monoclinic Pd2Ni5 [#12] by DFT (LDA) -> net moment 0.57 μB per atom
orthorhombic FeNiF4(010) slab [#65], 6.7 Å thin film by DFT-PBEsol -> net moment 1.00 μB per atom
orthorhombic TiVO4(100) slab [#31], 3.7 Å thin film by PBE+U -> net moment 0.17 μB per atom
rhombohedral CoFe [#166] by DFT-PBEsol -> net moment 2.05 μB per atom [experiment: CoFe (Pm-3m): saturation moment per atom = 2.5 μB (0 K)]
Ta2NbCo3Ge2Si [Amm2] by DFT-PBEsol -> net moment 0.12 μB per atom
Heusler-type trimanganese silicide by LDA (VWN) -> net moment 0.00 μB per atom
O1-cobalt dioxide, two-dimensional crystal, 1 ML by DFT (LDA) -> net moment 0.33 μB per atom
tetragonal Sr2ZrMnO6 [#123] by DFT-PBE (remark: not the ground state) -> net moment 0.30 μB per atom
tetragonal NiCu(001) slab [#129], 14.1 Å thin film by WC -> net moment 0.19 μB per atom
Fe3Sn [Fm-3m], (110) surface, 8.4 Å film by DFT (r2SCAN) -> net moment 1.99 μB per atom
hexagonal MgCo2 [#194] by DFT-PBEsol -> net moment 0.83 μB per atom
tetragonal MnGaGe [#129] by DFT-PBE -> net moment 0.62 μB per atom [experiment: saturation moment per atom = 0.5533 μB (4.2 K, saturation magnetization)]